According to vdW-DF-C09, tetragonal PbO2 [P42/mnm, tetragonal] (on the lattice of CrO2) has a computed minimum direct energy gap of 2.146 eV. According to HSE06@PBE, GeSiN2O [Cm] (-2% uniaxial strain along [100]) has a computed E_gap of 4.96 eV. At the rev-vdW-DF2 level, GaSc3O6 [R3] (-2% biaxial strain in the (0001) plane) shows a computed E_gap of 4.29 eV. At the r2SCAN+rVV10 level, B2 CoFe [Pm-3m, cubic] shows an average DOS within approximately ±0.2 eV of the Fermi level of 0.364 states/eV per atom, an average Fermi velocity of 5.715 10⁵ m/s, a spin polarization P close to the Fermi level of -24.11 % and a maximum local spin moment of 3.041 μ_B. When CoFe (Pm-3m) is measured, the ordered moment is 3 μB (B2, for Fe, ordered alloy, approximate value, polarised neutron diffraction). According to LDA, MgZnO2 [Cm] has a harmonic average of the effective mass of holes over crystal directions of 0.811 m_e. According to LDA, cubic SrHg [Pm-3m, cubic] (remark: without LO-TO splitting) has a highest optical phonon frequency at Γ of 95 1/cm. At the GGA-PBE level, MnP-type NiSi [Pnma] shows an average volume per atom of 12.2 Å^3/atom. In experiments on NiSi (Pnma), the volume is 12.09 Å³/atom (diffraction). According to PBEsol+D3, trigonal Al4Te2SeS [P3m1, trigonal] has a harmonic average of the effective mass of holes over crystal directions of 0.337 m_e. According to GGA-PBE, Tl2CdGeTe4 [I-42m] (+1% uniaxial strain along [001]) has an average volume per atom of 34.2 Å^3/atom. As measured, unstrained Tl2CdGeTe4 (I-42m) has a volume of 31.08 Å³/atom (175 K, diffraction). According to PBE+D3(BJ), V2TaAsS6 [Cm] has a volumetric mass density of 4.905 g cm⁻³, an average nearest-neighbor distance of 2.266 Å, an a-axis length of 5.600 Å, a length of lattice vector b of 9.871 Å, a lattice parameter c of 6.962 Å and a β (conventional cell) of 104.6 deg. According to HSE06@PBE, hexagonal ordered W0.75Mo0.25Te2 [P-6m2, hexagonal] (+3% biaxial strain in the (0001) plane) has a computed E_gap of 0.93 eV. According to r²SCAN, tetragonal ZnIn2SiO6 [P4/mmm, tetragonal] has a lowest q = 0 optical phonon frequency ν_opt (minus sign if imaginary) of -270.4 1/cm.